DFT results

Within r2SCAN meta-GGA, a Cu₂AgCo(112̄0) slab [#160] (7.8 Å thick layer) is found to have a work function of 4.2 eV.
Within HSE06 hybrid DFT, the (11-20) surface of La2Ag2SiSn [P3m1] (9.3 Å film) (remark: doubtful) is found to have a density of states within about 0.2 eV of the Fermi level of 0.250 states/eV per atom.
Within r2SCAN meta-GGA, the neutral point defect V_Au in SnAuAg [#216] (cell size N_atoms = 24) is found to have a mean outward shift of the defect site's first shell of neighbours of -0.206 Å and a largest shift of a host atom of 0.374 Å.
The neutral point defect V_Si (6-fold site) in Ni₂Si₃ [#194] (cell size N_atoms = 40) was studied in HSE12s, where its density of states within about 0.4 eV of the Fermi level equals 0.267 states/eV per atom.
Within r2SCAN+SOC, Ba3LaSn2O9 [P-3m1] is found to have a density of states within about 0.4 eV of the Fermi level of 0.670 states/eV per atom.
Within r2SCAN meta-GGA, a NiRh₄(101) slab [#87] (9.4 Å thick layer) is found to have a surface energy of 2.7 J/m².
A (001) thin film of In₂Ag₃Au₄ (approximately 8 Å thick, indexed in the ordered unit cell, with Ni on the outermost Ag sites) was studied in r2SCAN meta-GGA, where its density of states within about 0.2 eV of the Fermi level equals 0.518 states/eV per atom.
AlFrGe [#129] was studied in TASK, where its density of states within about 0.2 eV of the Fermi level equals 0.066 states/eV per atom.
Within r2SCAN meta-GGA, an AuPt₅(110) slab [#123] (7.9 Å thick layer) is found to have a surface energy of 1.9 J/m².
Within HSE06 hybrid DFT, the point defect Cl_Se in Cd₈SeTe₇ [#156] (1/4 substitution) (remark: doubtful) is found to have a net spin moment of the cell of 0.000 μB and a largest spin moment on one atom of 0.000 μB.
a Bi₂LaSb₂(110) slab [#63] (8.8 Å thick layer) was studied in r2SCAN meta-GGA, where its work function equals 3.7 eV.
The point defect Ti_Mn in a sheet of MnAsSe₄ (dopant: Ti, 25%) was studied in GAM, where its work function equals 5.1 eV.
Within r2SCAN-L, a CuScOS(101) slab [#129] (13.2 Å thick layer) is found to have an ionization potential of 4.4 eV.
Within r2SCAN+SOC, Al₆IrSi₂ [#189] is found to have an energy of formation of -0.3 eV per atom.
Within HSE06 hybrid DFT, the point defect Ir_Sr in Cu₂SrO₂ [#141] (dopant: Ir, 10%) (remark: doubtful) is found to have a calculated widest gap near the Fermi level of 1.215 eV. As measured, undoped Cu2SrO2 (I41/amd) has a band gap of 3.34 eV (polycrystal, spectroscopic ellipsometry).
Within DFT (PBEsol), Co₂NiGe₂ [#187] (remark: not the ground state) is found to have an energy of formation of -0.2 eV per atom.